Calculated properties

[GGA-PBE] CdS₃Zn₂ [I-4m2, No. 119]: unit-cell parameter a = 3.949 angstrom, cell length c = 16.96 angstrom, ρ = 4.261 g cm⁻³, nearest-neighbor distance averaged over all atoms = 2.401 angstrom, minimum first-shell distance around Zn = 2.372 angstrom, largest Zn–ligand distance in the first coordination shell = 2.377 angstrom
[GGA-PBE] SiSn [Pm, No. 6]: unit-cell parameter a = 7.436 angstrom, length of lattice vector b = 4.262 angstrom, cell length c = 7.466 angstrom, ρ = 4.383 g cm⁻³, nearest-neighbor distance averaged over all atoms = 2.530 angstrom, conventional unit-cell parameter β = 109.9 degrees
[rev-vdW-DF2] GeO₂Sn [P4/nmm, No. 129], +1% [110] uniaxial strain: unit-cell parameter a = 3.749 angstrom, cell length c = 9.196 angstrom, ρ = 5.740 g cm⁻³, nearest-neighbor distance averaged over all atoms = 2.170 angstrom, minimum first-shell distance around Sn = 2.223 angstrom, largest Sn–ligand distance in the first coordination shell = 2.223 angstrom
[r2SCAN+rVV10] MoSe₈Sn₂W [Imm2, No. 44]: unit-cell parameter a = 3.532 angstrom, length of lattice vector b = 25.71 angstrom, cell length c = 6.126 angstrom, ρ = 6.860 g cm⁻³, nearest-neighbor distance averaged over all atoms = 2.632 angstrom, minimum first-shell distance around Mo = 2.589 angstrom
[rev-vdW-DF2] Ge₂Sc₂Te₅ [P-3m1, No. 164], P-3m1 configuration, 29% heteroatomic pairs: unit-cell parameter a = 4.169 angstrom, cell length c = 17.06 angstrom, ρ = 5.645 g cm⁻³, nearest-neighbor distance averaged over all atoms = 2.917 angstrom
[GGA-PBEsol] C₃MoSi₂ [P3m1, No. 156], (0001) biaxial strain, ε = +1.5%: unit-cell parameter a = 3.133 angstrom, cell length c = 16.05 angstrom, ρ = 4.578 g cm⁻³, nearest-neighbor distance averaged over all atoms = 1.926 angstrom, minimum first-shell distance around Si = 1.889 angstrom, largest Si–ligand distance in the first coordination shell = 1.953 angstrom
[GGA-PBEsol] ditungsten carbide (W₂C) [Pbcn, No. 60]: unit-cell parameter a = 4.714 angstrom, length of lattice vector b = 6.042 angstrom, cell length c = 5.182 angstrom, ρ = 17.09 g cm⁻³, nearest-neighbor distance averaged over all atoms = 2.097 angstrom, minimum first-shell distance around W = 2.097 angstrom [expt.: a = 4.719, b = 6.017, c = 5.181 Å (single crystal, single-crystal X-ray diffraction, on the paper's own axes); W2C (hexagonal): density = 17.34 g/cm³ (theoretical density)]
[PBE+D3(BJ)] H₂LiN [I-4, No. 82]: unit-cell parameter a = 4.853 angstrom, cell length c = 10.10 angstrom, ρ = 1.282 g cm⁻³, nearest-neighbor distance averaged over all atoms = 1.284 angstrom, shortest Li nearest-neighbor distance = 2.022 angstrom [expt.: a = 5.034, c = 10.256 Å (tetragonal), density = 1.17 g/cm³]